First-principles data

CuPt-ordered In2AsSb (R3m), (11-20) surface, 8.9 Å film / HSE06 hybrid DFT / theoretical band gap: 1.35 eV [measured: InAs0.50Sb0.50 (alloy, zinc blende, F-43m): band gap = 0.11 eV (film, 5 K, magneto-infrared transmission)]
Ru-Pt compound Ru3Pt (Pm-3m), (1 1 1) surface, 6.6-Å-thick slab / GGA-PBE / theoretical band gap: 0.00 eV
wurtzite ZnO, (10-10) surface, 11.4-Å-thick slab / PBE0@PBE / theoretical band gap: 3.23 eV [measured: bulk ZnO (P63mc): band gap = 3.2 eV (bulk)]
ferroelectric LiNbO3 (R3c), (11-20) surface, 5.1 Å film / GGA-PBE / theoretical band gap: 3.59 eV [measured: bulk LiNbO3 (trigonal, R3c): band gap = 4.2 eV (single crystal)]
Ni-Cu compound NiCu4 (C2/m), (0 0 1) surface, 5.4-Å-thick slab / r2SCAN+rVV10 / theoretical band gap: 0.00 eV [measured: bulk Cu0.8Ni0.2 (alloy): band gap = 0 eV (metallic, no gap)]
cubic AlP, (1 1 0) surface, 7.7-Å-thick slab / HSE06@PBE / theoretical band gap: 2.10 eV [measured: bulk AlP (zincblende, F-43m): band gap = 2.45 eV (298 K, indirect)]
AlPO4 (P21), (001) surface, 9.0 Å film / PBE0@PBE / theoretical band gap: 6.43 eV [measured: bulk AlPO4 (phase not stated): optical gap = 8.1 eV]
rutile-type SiO2, (0 0 1) surface, 4.0-Å-thick slab / HSE06@PBE / theoretical band gap: 3.82 eV [measured: bulk SiO2 (P42/mnm): optical gap = 8.75 eV (single crystal, 290 K, optical absorption threshold)]
1T-HfSe2 (P-3m1), two-dimensional crystal, 2-layer / HSE06@PBE / theoretical band gap: 1.20 eV [measured: HfSe2 (P-3m1): band gap = 1.13 eV (n-type)]
Mg-Li-Bi compound MgLiBi (F-43m), (1 1 0) surface, 9.2-Å-thick slab / r2SCAN meta-GGA (remark: doubtful: the cells may differ in a second way, such as a distortion that only some of them made, so their differences needn't come from the stated change) / theoretical band gap: 1.20 eV [measured: bulk MgLiBi (antifluorite type, F-43m): band gap = 0.4 eV]
Ti-W compound TiW (Cmmm), (1 0 0) surface, 9.4-Å-thick slab / DFT-LDA / theoretical band gap: 0.00 eV
Ge2 N4 Si1 (P21/m) / r2SCAN meta-GGA / theoretical band gap: 3.14 eV
PdSeS (Pca21), (100) surface, 11.4 Å film / HSE03 / theoretical band gap: 0.00 eV [measured: bulk PdSeS (PdS2 type): band gap = 0.65 eV]
hafnium zirconium titanium nitride (HfZrTiN3) (P3m1), (11-20) surface, 7.8-Å-thick slab / r2SCAN meta-GGA / theoretical band gap: 0.00 eV
face-centered cubic Au, (1 1 1) surface, 9.4-Å-thick slab / PBEsol+D3(BJ) / theoretical band gap: 0.00 eV [measured: bulk Au (Fm-3m): band gap = 0 eV (a metal, no gap)]
strontium calcium fluoride (Sr2CaF6) (P-3m1) / GLLB-SC / theoretical band gap: 13.07 eV
magnesium cadmium mercury telluride (Mg2Cd3HgTe6) (C2) / PBE+D3 / theoretical band gap: 1.11 eV
Al2 As1 P1 (P3m1), (11-20) surface, 11.9-Å-thick slab / r2SCAN meta-GGA / theoretical band gap: 1.97 eV
beta-Ag2Te (P21/c), (001) surface, 11.4 Å film / HSE06 hybrid DFT / theoretical band gap: 0.36 eV [measured: bulk Ag2Te (P21/c): band gap = 0.01 eV]
Mn-Sn compound Mn3Sn (P63/mmc), (0001) surface, 4.2-Å-thick slab / r2SCAN meta-GGA / theoretical band gap: 0.00 eV
PbSnS2 (Pmc21) / HSE06@PBE / theoretical band gap: 1.47 eV [measured: PbSnS2 (Pnma): optical gap = 1.05 eV]
S1 Sn2 Te1 (R-3m), (11-20) surface, 8.5-Å-thick slab / HSE06 hybrid DFT / theoretical band gap: 1.08 eV
hafnium zirconium oxide (Hf3ZrO8) (P21) / GGA-PBEsol / theoretical band gap: 3.77 eV
In2AlN3, (100) film, about 10 Å thick (on the ordered crystal's own axes) / GGA-PBE / theoretical band gap: 0.78 eV